- VCrSe2 in C2/m, no. 12, ε_biax = -1% in the (001) plane: DFT (PBEsol) calculated band gap 0.00 eV
- trigermanium tetranitride (Ge3N4) in I-43d, no. 220: PBE+D3 (remark: doubtful: it includes the strain energy of another functional's geometry) energy relative to the P31c structure 48.20 meV/atom
- hexagonal-diamond germanium: GFN1-xTB (tight binding) elastic constant C44 27.39 GPa
- CsCl-type LuHg in Pm-3m, no. 221: DFT (r2SCAN) density of states within about 0.2 eV of the Fermi level 0.554 states/eV per atom, mean Fermi velocity 6.553 10⁵ m/s
- SbVP2I2 in P-6m2, no. 187: revPBE density of states within about 0.2 eV of the Fermi level 0.569 states/eV per atom
- Zn4TeSe3 in R3m: optB88-vdW bulk modulus 60 GPa
- Sr2ZrGeO6 in Fm-3m, no. 225: MACE-MPA-0 (machine-learned potential) volume 12.9 Å³ per atom
- K2WCl6 in Fm-3m, +0.5% biaxial strain in the (001) plane: DFT (PBE) density of states within about 0.2 eV of the Fermi level 1.246 states/eV per atom, energy relative to the unstrained cell 0.050 meV/atom, mean in-plane stress, positive in tension 0.087 GPa
- elemental ruthenium (Ru) in Fm-3m, no. 225: BLYP volume 14.5 Å³ per atom [observed: Ru (P63/mmc): volume 13.57 Å³/atom (diffraction)]
- beryllium dichloride (BeCl2) in P-3m1, no. 164: LDA (VWN) (remark: doubtful: it includes the strain energy of another functional's geometry) energy relative to the Ibam structure 175.4 meV/atom
- CsRbCa2Cl6 in P4/mmm, no. 123: PET-OMat-S (machine-learned potential) lowest optical phonon at the zone centre (negative if imaginary) 13.95 cm⁻¹
- lead zirconate titanate 50/50 (Pb2ZrTiO6) in P4mm, no. 99, ε_biax = -1.2% in the (110) plane: DFT (PBEsol) hole mass (harmonic mean over directions) 0.501 m_e, energy relative to the unstrained cell 2.913 meV/atom, mean in-plane stress, positive in tension -2.681 GPa
- TaMoSSe3 in P3m1, no. 156: rev-vdW-DF2 density of states within about 0.2 eV of the Fermi level 0.443 states/eV per atom
- Al6P5As in Cm, no. 8: DFT (PBE) hole mass (harmonic mean over directions) 0.306 m_e
- SnGePbSiO8 in Imm2, no. 44: DFT (PBEsol) energy of formation -1.66 eV per atom
- Ga4As3Sb in Amm2, no. 38: PET-MAD-S 1.6+D3(BJ) (machine-learned potential) volume 23.9 Å³ per atom